Calculations on KIrS2 in No. 160 with DFT-r2SCAN yield a calculated minimum direct band gap of 1.607 eV. Calculations on CdPbTe2 in No. 160 with DFT-HSE06 yield a calculated minimum direct band gap of 1.618 eV and a reciprocal of the direction-averaged inverse hole effective mass of 0.545 mₑ. Calculations on TlBiCl6 in No. 149 (constrained to the InBiCl6 lattice) with r²SCAN+D3(BJ) yield a calculated band-gap energy of 2.10 eV. Calculations on Pb2CdS2Se in No. 164 (1 GPa) with DFT-HSE06 yield a calculated band-gap energy of 1.13 eV. With PET-MAD-S 1.6 (machine-learned potential), we obtain for HfTi2Zr6Ag3 in No. 65 (remark: doubtful: it relaxed to a cell whose proportions differ from the given one's by over 8%) a heat of formation of 0.00 eV per atom. Calculations on 10H-carborundum in No. 156 (biaxial ε∥ = +0.5%, (10-10) plane) with DFT-PBEsol yield a mean atomic volume of 10.4 Å³ per atom. As measured, unstrained SiC (P3m1) has a volume of 10.34 Å³/atom (diffraction). With DFT-PBEsol, we obtain for PtCoGeSi in No. 31 an electron-phonon resistivity at 300 K of 26.8 μΩ-cm. Calculations on TaAsP in P4/nmm with PET-OMat-S (machine-learned potential) yield a Hill-averaged shear modulus GH of 58.99 GPa, an E_Hill of 154.8 GPa, an elastic stiffness coefficient c11 of 177.8 GPa, an elastic stiffness coefficient c12 of 101.9 GPa, an elastic stiffness coefficient c13 of 113.5 GPa and an elastic stiffness coefficient c33 of 236.3 GPa. With PET-MAD-S 1.6 (machine-learned potential), we obtain for Cd8SeTe7 in P-42m (remark: doubtful) a mean κ_lat (T = 300 K) of 3.909 W m⁻¹ K⁻¹, a lattice thermal conductivity perpendicular to the c axis at 300 K of 3.967 W m⁻¹ K⁻¹, a c-axis component of the lattice thermal conductivity tensor at 300 K of 3.794 W m⁻¹ K⁻¹ and a Tr(κL)/3 at 300 K with zero isotopic mass variance of 3.948 W m⁻¹ K⁻¹. With DFT-HSE06, we obtain for FeCo5Te6 in R-3 a mean atomic volume of 17.3 Å³ per atom. With DFT (LDA), we obtain for RbYIn2I6 in No. 146 (remark: doubtful: it includes the strain energy of another functional's geometry) a heat of formation of -1.27 eV per atom. Calculations on lanthanum yttriate in No. 164 (ε_[0001] = -1%, uniaxial) with DFT-PBEsol (remark: without LO-TO splitting) yield a highest phonon wavenumber at q = 0 (without LO–TO splitting) of 549 cm^-1. With DFT-r2SCAN, we obtain for Sr2CaZn3 in No. 123 an average DOS within approximately ±0.2 eV of the Fermi level of 0.691 states/eV per atom, a Drude plasma energy ħω_p averaged over directions of 5.014 eV, a basal-plane Drude plasma energy ħω_p of 5.233 eV, an intraband plasma energy for polarisation parallel to the c axis of 4.545 eV, a ρ0λ averaged over transport directions of 13.61 10⁻¹⁶ Ω m² and a resistivity–mean free path product in the basal plane of 12.34 10⁻¹⁶ Ω m². With DFT-r2SCAN, we obtain for HgZn4S2Se3 in R3m a min. optical phonon freq. at Γ (imag. as negative) of 25.07 cm^-1. Calculations on ScPd2Zn3 in P6/mmm with TM yield a heat of formation of -0.53 eV per atom. With revTPSS, we obtain for Sn3S5Te in No. 156 (constrained to the Zr3S5Te lattice) an average DOS within approximately ±0.2 eV of the Fermi level of 0.164 states/eV per atom.